* akimotoite (magnesium metasilicate) (R-3), -2% [0001] uniaxial strain: HSE06@PBE calculated smallest direct gap 8.091 eV; vs lab value: unstrained MgSiO3 (enstatite, Pbca): band gap 8.8 eV (300 K, normal-incidence specular reflectance)
* RbLi6BiO6 (R-3m): MACE-MPA-0 (machine-learned potential) B_0 89 GPa
* Sn2HfGeAs4 (Cm): PBE (remark: doubtful: the gap is so narrow that the bands may be inverted) electron effective mass 0.59 m0
* Na2ZnSe2 (Ibam), on the lattice of Na2ZnS2: LDA electron effective mass 0.17 m0
* cubic perovskite barium zirconium oxide: r2SCAN density 6.176 g cm⁻³, average nearest-neighbor distance ⟨d_NN⟩ 2.277 Å, lattice parameter along the a axis 4.205 Å, average distance from the Ba site to its 12 nearest neighbors 2.973 Å; vs lab value: density 6.26 g/cm³ (cubic, theoretical density), a = 4.193 Å (cubic perovskite)
* ordered W0.5Mo0.5S2, isolated sheet, under an in-plane biaxial strain of +0.75%: GFN1-xTB (tight binding) calculated E_g 1.5 eV
* rock-salt LiCl (Fm-3m): r2SCAN (remark: doubtful; without LO-TO splitting) highest optical phonon frequency at Γ 121 cm⁻¹; vs lab value: LiCl (Fm-3m): highest zone-centre phonon 201 cm⁻¹ (film, far-infrared transmission)
* 4H-carborundum, -0.8% equibiaxial strain in (0001): Tersoff (force field) volume 10 Å3/atom; vs lab value: unstrained SiC (R3m): volume 10.36 Å³/atom (diffraction)